DFT results

Crystal  Space group  System  observed  Method  Remark  Result
intermetallic BaYAg2(110) surface  P4/mmm, tetragonal  5.3 Å thin film  -  DFT-r2SCAN  -  specific surface energy 0.66 J/m^2
cubic strontium titanate  -  Se_{O} defect, on 1 of 24 sublattice sites  undoped SrTiO3 (Pm-3m): band gap 3.2 eV (powder, photoelectrochemical photocurrent spectrum)  DFT-HSE06  doubtful: the cell's symmetry or starting geometry may have kept it from a lower structure  computed widest band gap in the vicinity of the Fermi level 2.462 eV; computed occupied-unoccupied gap 2.462 eV
intermetallic Y3Co2Sn3  P-1, triclinic  Bi_{Sn} defect (3-fold site), on 1 of 12 sublattice sites  -  AM05  doubtful: it includes the strain energy of another functional's geometry  substitution energy E_sub 0.61 eV
intermetallic YScCu  -  (110)-oriented film, around 12 Å in thickness, indices relative to the ordered structure's axes, outermost Cu exchanged for Pd  -  DFT-r2SCAN  doubtful  electron work function 3.19 eV
In3AlSbAs3  Amm2, orthorhombic  -  -  LAK  -  harmonic mean of the directional hole effective masses 0.133 m_e
intermetallic Pt2Au4GaSn5  P1, triclinic  two solute atoms far from each other  -  PET-OMat-S (machine-learned potential)  -  E_int of the pair (< 0 for attraction) -0.016 eV
TaPt4  I4/m  (001) surface, 11.7 Å film  -  DFT-HSE06  -  electron work function 5.06 eV
MoPO5  P4/n  N substituting for O (1-fold site), 5% N  -  DFT-r2SCAN  -  lattice constant a 6.247 Å; unit-cell parameter c 4.212 Å; d_avg (doped site to nearest atom) 1.658 Å; relative change in volume per atom 0.790 %
intermetallic La2PtGa(100) surface  P21/m, monoclinic  5.7 Å thin film  -  DFT-r2SCAN  -  computed energy band gap 0.00 eV
strontium aluminum arsenide SrAl2As2  P63/mmc, hexagonal  (11-20) slab, 4.0 Å thin film  -  DFT-HSE06  doubtful: it includes the strain energy of another functional's geometry  specific surface energy 0.61 J/m^2
TiV5W2  I4/mmm  Sc substituting for Ti, 1 in 4  -  r²SCAN+SOC  -  electronic density of states near the Fermi level (within about 0.4 eV) 1.353 states/eV per atom
Pb2SeTe  I41/amd  (101) surface, 11.2 Å film  -  HISS  doubtful: it includes the strain energy of another functional's geometry  specific surface energy 0.21 J/m^2
potassium copper hydride KCuH2  C2/m, monoclinic  -  -  DFT-PBEsol  -  volume per atom 15.5 A^3/atom
intermetallic Mg2YNi  -  (001)-oriented film, around 12 Å in thickness, indices relative to the ordered structure's axes, outermost Mg exchanged for In  -  DFT (LDA)  -  electronic density of states near the Fermi level (within about 0.2 eV) 0.776 states/eV per atom
beryllium cadmium zinc sulfide BeCd2ZnS4  R3m, rhombohedral  (11-20) slab, 9.6 Å thin film  -  DFT-PBEsol  -  specific surface energy 0.29 J/m^2
intermetallic Y2Zn2In  P4/mbm, tetragonal  -  -  DFT-r2SCAN  -  lattice constant a 7.212 Å; unit-cell parameter c 4.360 Å